yttrium scandium indium nitride (Y3Sc2In2N7) (I4/mmm) / PET-OMat-S+D3(BJ) (machine-learned potential) / mean atomic volume 13.1 Å³/atom
calcium aluminum bismuth oxide (Ca2AlBiO6) (Fm-3m) / DFT-PBEsol / mean atomic volume 12.0 Å³/atom
cobalt platinum nickel silicide (Co2Pt5Ni3Si5) (R3m) / DFT-PBEsol / mean atomic volume 14.1 Å³/atom
AuBaSeF (P4/nmm) / vdW-DF3-opt1 / mean atomic volume 21.4 Å³/atom
Fe-Pt-Pd compound Fe5Pt4Pd (Pmmm) / EAM (force field) / mean atomic volume 12.9 Å³/atom
Mg-La-Ag-Zn compound MgLa4Ag2Zn (R-3m), uniaxial [0001] strain of -0.5% / r2SCAN+D3(BJ)-ATM / mean atomic volume 27.8 Å³/atom
W4BC (P2/c), +0.75% (100) biaxial strain / DFT (r2SCAN) / mean atomic volume 12.9 Å³/atom
In2Cu2NiAuHf2 (P-4m2) / optPBE-vdW / mean atomic volume 17.2 Å³/atom
fergusonite NbLuO4 (C2/c) / hybrid DFT (HSE06) / mean atomic volume 11.9 Å³/atom
tantalum tungsten sulfide (Ta3WS6) (R3) / PET-OMAD-S (machine-learned potential) / mean atomic volume 17.0 Å³/atom
zinc blende WC / MACE-MPA-0 (machine-learned potential) / mean atomic volume 12.5 Å³/atom [measured: WC (P-6m2): volume = 10.38 Å³/atom (300 K, diffraction)]
Mn-Fe compound MnFe (P-3m1) / MEAM (force field) / mean atomic volume 12.0 Å³/atom